Simulation summary

crystal; symmetry; case; experiment; method; remark; result
SrZn2O3; Immm, No. 71; -4.5% biaxial strain in the (001) plane; -; MS1; -; theoretical minimum direct energy gap 2.206 eV
GeSi3; R3m; -; -; MS-PBEl; -; theoretical minimum direct energy gap 1.623 eV
InAl2P2As; I-4m2; -; -; HSEsol; -; theoretical minimum direct energy gap 2.420 eV
HZnOF; Pnma, No. 62; +3% shear strain between [100] and [010]; -; MN12-SX; -; theoretical minimum direct energy gap 4.585 eV
BaAgBiTe3; P21/m; -; -; mTASK; -; theoretical minimum direct energy gap 1.443 eV
wurtzite gallium nitride; -; +2.4% uniaxial strain along [1-100]; unstrained GaN (wurtzite, P63mc): band gap 3.4 eV (at Γ); B3LYP; -; theoretical minimum direct energy gap 3.405 eV
BaSrAs2; P-6m2; -; -; r2SCAN; -; theoretical minimum direct energy gap 0.948 eV
InSbS3; Cmc21, No. 36; on the lattice of InSbSe3; -; LDA; -; theoretical minimum direct energy gap 1.002 eV
NaLiCdO2; P3m1, No. 156; -; -; HSE06; -; theoretical minimum direct energy gap 2.461 eV
HfSn2PtS8; C2/m, No. 12; -; -; PBEsol+SOC; -; theoretical minimum direct energy gap 0.730 eV
InGaAl2Sb2As2; Cm; -; -; HSE06; -; theoretical minimum direct energy gap 0.905 eV
ScGaN2; P3m1, No. 156; -; -; HSE06; -; theoretical minimum direct energy gap 3.471 eV
Al7P2As3Sb2; R3m; -; -; r2SCAN+rVV10; -; theoretical minimum direct energy gap 0.945 eV
Ba2SrH3O3Br3; R3, No. 146; +1% uniaxial strain along [11-20]; -; BEEF-vdW; -; theoretical minimum direct energy gap 4.413 eV
Ba2ZrSnO6; Fm-3m; -; BaZr0.5Sn0.5O3 (alloy, Pm-3m): band gap 4.2 eV (UV-vis diffuse reflectance at room temperature); mTASK; -; theoretical minimum direct energy gap 5.598 eV
Zn5S2SeTe2; R3m, No. 160; +1.5% uniaxial strain along [1-100]; -; GW (G0W0 from PBEsol); -; theoretical minimum direct energy gap 1.146 eV
ScAlF6; Fm-3m, No. 225; -; -; DD-r2SCANH; -; theoretical minimum direct energy gap 13.85 eV
LuTaO4 (lutetium tantalate); I-4m2, No. 119; -; -; LDA; -; theoretical minimum direct energy gap 2.830 eV
BaMoSe4; I41/a; -; -; MN12-SX; -; theoretical minimum direct energy gap 1.456 eV
BaTaNbO6; Cm; -0.75% uniaxial strain along [001]; -; RS-DDH; -; theoretical minimum direct energy gap 6.141 eV
Cs2CN2; C2/m, No. 12; -; -; mBJ; -; theoretical minimum direct energy gap 4.398 eV
MgZnO2; I41/amd, No. 141; on the lattice of MgNiO2; MgZnO2 (alloy, P63mc): band gap 4.5 eV (film); HSEsol; -; theoretical minimum direct energy gap 5.451 eV
Li2Ta2SeS3; P3m1; +0.75% uniaxial strain along [1-100]; -; PBEsol; -; theoretical minimum direct energy gap 1.391 eV
K2Na2SiO4; C2/m; -; -; evGW0@r2SCAN; -; theoretical minimum direct energy gap 2.056 eV
SrCa3S4; P4/mmm, No. 123; -; -; HSE06; -; theoretical minimum direct energy gap 3.430 eV
SrPdO3; P6322, No. 182; -; -; HSE06; -; "theoretical minimum direct energy gap 3.602 eV; directional harmonic mean hole mass ⟨1/m_h*⟩⁻¹ 2.666 mₑ"
Ti2SiGeO8; I-4m2, No. 119; -; -; r2SCAN-L; -; theoretical minimum direct energy gap 2.770 eV
InBi; P42/mnm; on the lattice of InSb; -; M06-2X; doubtful: the run may have ended in a false, metastable or unconverged electronic or spin state; theoretical minimum direct energy gap 0.994 eV
Sc2YGaN4; C2/m; on the lattice of Sc2InGaN4; -; r2SCAN+SOC; -; theoretical minimum direct energy gap 1.574 eV
Fr5CuO2Po; P4/mmm; +0.5% uniaxial strain along [110]; -; LC-ωPBE; -; theoretical minimum direct energy gap 6.050 eV
GaB2N2P; I-4m2, No. 119; -; -; DD-r2SCANH; -; theoretical minimum direct energy gap 2.051 eV
ZnAlAsSe; R3m, No. 160; -1% biaxial strain in the (0001) plane; -; B3LYP; -; theoretical minimum direct energy gap 2.824 eV